DFT results

Al7 Ba3 Si16 [P-43n, #218]
functional: DFT (r2SCAN)
bulk modulus B0: 71 GPa

(111)-oriented Cs1 Li1 Te3 Zn2 surface [P42/mmc, #131]
functional: r2SCAN+rVV10
remark: perhaps lowered by a distortion
surface formation energy: 0.26 J/m²

Nb1 O4 Sm1 [C2/c, #15]
functional: DFT (r2SCAN)
highest zone-centre vibrational wavenumber excluding the longitudinal-optical (LO) shift: 811 1/cm
position of the strongest Raman peak between 120 and 400 cm⁻¹: 328 1/cm
differential Raman cross-section per unit volume of the most intense peak between 120 and 400 cm⁻¹: 243.5 10⁻⁹ per cm and steradian
area of the dominant Raman band in the 120–400 cm⁻¹ window normalised to the whole-spectrum area: 19 %
Raman efficiency summed over all non-longitudinal modes between 120 and 400 cm⁻¹: 575.5 10⁻⁹ per cm and steradian
measured: highest zone-centre phonon = 808.7 cm⁻¹ (polycrystal, Raman)

Mo1 O3 Y1 [Pnma, #62], temperature: 300
functional: r2SCAN+U
four-phonon contribution to the total scattering rate of heat-carrying phonons at 300 K (BTE, r2SCAN+U): 29.0 %
MFP above which phonons contribute half of κL at 300 K from the Boltzmann transport equation with r²SCAN+U: 3.1 nm

Ge4 N8 Nb1 W1 [Pmma, #51]
functional: DFT (r2SCAN)
variation of reflectance R with polarisation at 555 nm: 8 points

(01-12)-oriented Sn4 Tl1 surface [R-3m, #166]
functional: DFT (r2SCAN)
WF: 3.94 eV

Ir2InP [Pmmn], (100) surface
functional: DFT (r2SCAN)
WF: 4.86 eV

MgZnSe2 [Pmc21]
functional: r2SCAN+rVV10
calculated Eg: 2.42 eV

Bi1 Br1 Cd1 O2 [Pnma, #62]
functional: HSE06+D3
V/N: 18.8 Å³ per atom

CuAu-ordered GaAlN2 [P-4m2], temperature: 300, grain: 20, mass of: Ga, mass: 27.0
functional: Boltzmann equation in r2SCAN, with Ga's mass set to 27
average lattice thermal conductivity at 300 K (BTE, r2SCAN) with the atomic mass of one element changed: 236.63 W/m-K
maximum directional κL at 300 K from the r2SCAN phonon Boltzmann transport equation with one element's mass modified: 239.86 W/m-K
r2SCAN BTE phonon thermal conductivity κph in the direction of poorest heat conduction at 300 K, with one element assigned a different mass: 230.19 W/m-K
κL,max/κL,min at 300 K (r²SCAN, BTE, mass of one element modified): 1.04
mean phonon thermal conductivity of the isotopically pure crystal at 300 K from the Boltzmann transport equation in r2SCAN, with the mass of one element altered: 247.07 W/m-K
mean fractional linewidth ⟨Γ/ω⟩ at T = 300 K from the phonon BTE (r2SCAN, one element assigned a different mass): 0.20 %

As1 Sb4 Te4 [P-3m1, #164]
functional: DFT (r2SCAN)
transport spin polarization (negative if minority spins dominate): 0.00 %
minimum plasma frequency over all directions: 3.90 eV
largest principal value of the plasma frequency tensor: 5.15 eV
ρλ product: 18.4 10⁻¹⁶ Ω m²
best-axis ρλ product: 16.1 10⁻¹⁶ Ω m²
worst-axis ρλ product: 25.5 10⁻¹⁶ Ω m²

O5 Ti4 [I4/m, #87], j: 0.9, double counting: following, kelvin: 600
functional: r2SCAN+DMFT at 600 K with J = 0.9 eV
proportion of states on the magnetic ions at the poorer edge of the DMFT band gap, defined as 0 if the gap is absent or set by a broad band: 0.00 %